Computed values

Formula; Symmetry; Case; Method; Remark; Result; lab value
Sn2GeSe6; C2/m; sheet, 1 layer; PBE+D3(BJ); -; "average distance from each atom to its closest neighbor 2.641 Å; thickness between the outermost atoms 3.246 Å; lattice parameter along the a axis 3.749 Å; lattice parameter b 19.46 Å"; -
trigonal CoPdNi(11-20) surface; No. 156; 7.8 Å thick; DFT-PBE; -; net spin moment 1.0 μB per atom; -
VCoAg; Imm2; (100) surface, 7.4 Å film; DFT-PBE; doubtful; electronic density of states near the Fermi level (within about 0.2 eV) 1.111 states/eV per atom; -
monoclinic AgCu₂Sn; No. 11; -; MACE-MPA-0 (machine-learned potential); without LO-TO splitting; highest phonon wavenumber at q = 0 (without LO–TO splitting) 167 1/cm; -
tetragonal Mg₂SnSiN₄; No. 82; -; r2SCAN+D3(BJ); -; effective mass of electrons 0.27 mₑ; -
Re2C; P63/mmc; -; PBEsol+SOC; -; electronic density of states near the Fermi level (within about 0.2 eV) 0.248 states/eV per atom; -
AuIn2; Fm-3m; (111) surface, 3.8 Å film; DFT-PBEsol; -; work function φ 4.2 eV; -
CdSe; -; (10-10)-oriented film, t ≈ 8 Å, outermost Se atoms replaced with Te; DFT-PBE; -; IP 5.1 eV; -
monoclinic NaLiY₂Se₄; No. 12; -; MACE-MPA-0 (machine-learned potential); -; "modulus of rigidity (Hill average) 22.59 GPa; polycrystalline Young's modulus (Hill) 56.53 GPa; Hill-averaged Poisson ratio 0.251; aggregate compressional wave velocity V_P 3.943 km s⁻¹; speed of sound (shear waves, polycrystal) 2.272 km s⁻¹; Debye temperature from elastic constants 257.4 K"; -
trigonal Sn₂PbSeTe₂(11-20) surface; No. 156; 8.8 Å thick; RPBE; -; conduction band minimum below the vacuum level 3.7 eV; -
L12 Zr₃Al(111) surface; -; 7.6 Å thick; DFT-PBE; -; "average distance from each atom to its closest neighbor 3.021 Å; slab thickness between the outermost nuclei 5.015 Å; shortest interatomic contact 2.994 Å"; -
orthorhombic Ni₂GeSi; No. 25; -; DFT-PBE; -; "electronic density of states near the Fermi level (within about 0.2 eV) 0.323 states/eV per atom; average Fermi velocity 5.754 10⁵ m/s; modulus of rigidity (Hill average) 38.54 GPa; polycrystalline Young's modulus (Hill) 106.5 GPa; Hill-averaged Poisson ratio 0.383; aggregate compressional wave velocity V_P 5.301 km s⁻¹"; -
monoclinic LaTaO₄; No. 12; -; MACE-MPA-0+D3(BJ) (machine-learned potential); -; V/N 17 Å³ per atom; LaTaO4 (Cmc21): volume = 13.72 Å³/atom (diffraction)
rhombohedral ScGa₃O₆; No. 146; -; DFT (r2SCAN); -; V/N 10 Å³ per atom; -
tetragonal TiCu₂Al(110) surface; No. 99; 4.1 Å thick; DFT (r2SCAN); -; surface formation energy 1.6 J/m²; -
epsilon-AuSn₂; -; neutral tin vacancy defect (site 1 of 2), 24 atoms/cell; DFT-PBEsol; -; "average displacement of first-nearest-neighbor atoms away from the defect site -0.114 Å; maximum displacement of a host atom from its unrelaxed position 1.127 Å"; -
trigonal In₄TeSeS₂; No. 156; phosphorus replacing selenium, -1.5% biaxial strain in the (0001) plane (indexed on the ordered cell), 1 in 4; r2SCAN0; -; calculated energy gap between occupied and unoccupied states 0.000 eV; -
cubic GaAs; -; neutral gallium vacancy defect, Ga-rich case, periodic cell with 32 atoms; DFT-PBE; doubtful: it includes the strain energy of another functional's geometry; energy of formation 3.1 eV; -
hexagonal GeO₂; No. 194; -; WC; -; V/N 22 Å³ per atom; GeO2 (P42/mnm): volume = 9.21 Å³/atom (diffraction)
cubic InTe; No. 225; selenium replacing tellurium, 1 out of 16; DFT-PBE; -; electronic density of states near the Fermi level (within about 0.4 eV) 0.464 states/eV per atom; -
monoclinic Ge₁₃Si₃; No. 8; neutral germanium vacancy defect (site 12 of 13), 32 atoms/cell; DFT (r2SCAN); -; calculated energy gap between occupied and unoccupied states 0.000 eV; -
rhombohedral K₄HgP₂; No. 166; -; PET-OMat-S (machine-learned potential); -; V/N 37 Å³ per atom; volume = 35.78 Å³/atom (diffraction)
trigonal Li₂SnN₂; No. 164; neutral tin vacancy defect, 45-atom supercell, referenced to the pure elements; DFT-PBEsol; -; energy of formation 7.0 eV; -
monoclinic Al₆As₃SbP₂; No. 8; -; DFT-PBEsol; -; "modulus of rigidity (Hill average) 39.13 GPa; polycrystalline Young's modulus (Hill) 99.58 GPa; maximum zone-centre vibrational frequency of the computational cell 421.0 1/cm; enthalpy of mixing ΔH_mix from the R3m end members Al₂AsSb and Al₂AsP 0.225 meV atom⁻¹"; -
trigonal HfTaNbC₃; No. 164; scandium replacing hafnium, 1 out of 6; PET-OMat-S (machine-learned potential); -; energy of substitution 0.7 eV; -
hexagonal TaNbC₂(11-20) surface; No. 187; 7.6 Å thick; RPBE; -; work function φ 3.3 eV; -
BiSbSTe2; R3m; sheet, 1 layer; PBE+D3; -; m_h* (harmonic average over directions) 0.267 mₑ; -
B2 IrAl; -; neutral aluminum-on-iridium antisite defect, Al-rich case, periodic cell with 32 atoms; DFT-PBE; doubtful: it includes the strain energy of another functional's geometry; energy of formation 0.3 eV; -
orthorhombic Nb₂WRuN₃(100) surface; No. 44; 6.3 Å thick; DFT-PBEsol; -; electronic density of states near the Fermi level (within about 0.2 eV) 0.670 states/eV per atom; -
AuBr; P42/ncm; sheet, 1 layer; r2SCAN+D3(BJ); doubtful; m_h* (harmonic average over directions) 0.521 mₑ; -
tetragonal Cd₂SSe; No. 115; neutral selenium-on-sulfur antisite defect, +1.5% biaxial strain in the (001) plane, 32-atom supercell; DFT-PBEsol; -; "calculated largest E_g near the Fermi energy 0.616 eV; calculated energy gap between occupied and unoccupied states 0.616 eV"; -
V₂AlC MAX phase; No. 194; chlorine replacing carbon, 25% Cl-doped; DFT (r2SCAN); -; "lattice parameter along the a axis 2.873 Å; unit-cell parameter c 13.91 Å; average distance from the dopant site to its 6 nearest neighbors 2.523 Å; ΔV_atom/V_atom 5.042 %"; -